Computed values

CaSnBi2O8 (Immm) by HSE06 (remark: doubtful: it includes the strain energy of another functional's geometry) => energy per atom referenced to the Cmmm atomic arrangement 58.42 meV per atom
GaAl₂B₂As₅ (R3m) by r2SCAN => a 3.769 angstrom, c-axis length 46.70 angstrom, density 4.509 g cm⁻³, mean nearest-neighbour distance 2.239 angstrom
MoTaS₂Te₂ (P6̄m2) by rev-vdW-DF2 => heat of formation -0.7 eV per atom
MnInSi (Pnma) by MACE-MPA-0 (machine-learned potential) (remark: doubtful: it relaxed to a cell whose proportions differ from the given one's by over 8%; without LO-TO splitting) => highest phonon wavenumber at q = 0 (without LO–TO splitting) 328 1/cm
SrAu₄Sn (F4̄3m) by HSE06 (remark: doubtful: it includes the strain energy of another functional's geometry) => heat of formation -0.4 eV per atom
Hf2Co (I4/mcm) by HSE06 (remark: doubtful: it includes the strain energy of another functional's geometry) => heat of formation -0.1 eV per atom
Ni₅Ag₃ (Fmmm), -3.6% uniaxial strain along [100] by PET-OMat-S (machine-learned potential) => volume per atom 13 Å^3/atom
AgFe₂GaTe₄ (C2) by HSE06 (remark: doubtful: it includes the strain energy of another functional's geometry) => energy per atom referenced to the I4̄2m atomic arrangement -0.137 meV per atom
Pd3Al (Pm-3m) by WC => D(E) averaged from about 0.2 eV below to about 0.2 eV above E_F 0.764 states/eV per atom, Fermi velocity averaged over the Fermi surface 3.608 10⁵ m/s, shear modulus (VRH average) 62.91 GPa, Hill Young's modulus E_H 170.0 GPa, c11 234.2 GPa, c12 169.2 GPa
CaMg₆Pr (P6̄m2) by PBEsol => heat of formation 0.0 eV per atom
ScPd₆Si₂ (P6̄2m) by PBEsol (remark: without LO-TO splitting) => highest phonon wavenumber at q = 0 (without LO–TO splitting) 301 1/cm
ZnInGeAs₃ (Cm), -3% biaxial strain in the (001) plane by HSE06 (remark: doubtful) => theoretical E_g^dir 0.404 eV
dolomite CaMgC2O6 (R-3), +1.6% uniaxial strain along [11-20] by DD-r²SCANH => theoretical bandgap energy 9.8 eV
D019 WIr3 (P63/mmc), -0.8% biaxial strain in the (11-20) plane by PBEsol => volume per atom 14 Å^3/atom [observed: unstrained WIr3 (P63/mmc): volume = 14.35 Å³/atom (diffraction)]
AuNCO (Cmcm) by HSE06 => theoretical E_g^dir 2.083 eV
ordered Pb₂CdTe₀.₅S₀.₅Se₂ (C2), +0.8% biaxial strain in the (100) plane by PBEsol => E_strain 0.674 meV per atom, average in-plane stress (tensile positive) 0.551 GPa
Ga2BPAs2 (Imm2) by r²SCAN+D3(BJ) => electron effective mass m* 0.31 m₀
TaMoCo₄ (P3̄m1) by HSE06 => theoretical bandgap energy 0.0 eV
Ta2V2Cr7FeMo4 (I-42m) by HLE17 (remark: doubtful) => net magnetic moment μ 1.6 μB/atom
CI₃F (Pnma), at 6 GPa by HSE06+D3 => a 7.841 angstrom, b 9.817 angstrom, c-axis length 6.382 angstrom, density 5.567 g cm⁻³, mean nearest-neighbour distance 1.817 angstrom, mean radius of the first coordination shell around the iodine site 2.116 angstrom
Fe₂AuCo₂NiGa₂ (P4̄m2) by PBEsol => net magnetic moment μ 1.0 μB/atom
B₄N₂PAs (Cm) by GFN1-xTB (tight binding) (remark: doubtful: it relaxed to a cell whose proportions differ from the given one's by over 8%) => D(E) averaged from about 0.2 eV below to about 0.2 eV above E_F 0.111 states/eV per atom
Cd2Mg3S3Se2 (Imm2), -1.6% biaxial strain in the (010) plane by r2SCAN => volume per atom 25 Å^3/atom
GaAlS3 (Cmc21), -2.25% biaxial strain in the (010) plane by PBE0 => theoretical E_g^dir 4.620 eV
WV₃O₈ (P2/m) by PBEsol => shortest W–X distance (X in the first shell) 1.915 angstrom, d_max from W to its first coordination shell 2.003 angstrom
UPt₄Sn (F4̄3m) by PBEsol => lowest optical-branch frequency at the BZ center (negative for an imaginary mode) -51.26 1/cm
ordered Mg₀.₅Zn₀.₅S (Pmc2₁), -3.6% uniaxial strain along [010] by MS2 => harmonic average of the effective mass of holes over crystal directions 0.673 m₀
TiCrAs (P6̄2m) by r2SCAN => D(E) averaged from about 0.2 eV below to about 0.2 eV above E_F 0.586 states/eV per atom
NpCu₄Al₈ (I4/mmm), +4.5% biaxial strain in the (001) plane by HSE06 => net magnetic moment μ 0.3 μB/atom
HgGaCl₄ (P1̄), -2.4% uniaxial strain along [100] by CHGNet 0.3.0+D3(BJ) (machine-learned potential) => volume per atom 27 Å^3/atom
PbGeTeO₆ (P312) by HSE06 => volume per atom 14 Å^3/atom
Ca₂PH (P4/nmm) by PBEsol => bulk modulus B_0 55 GPa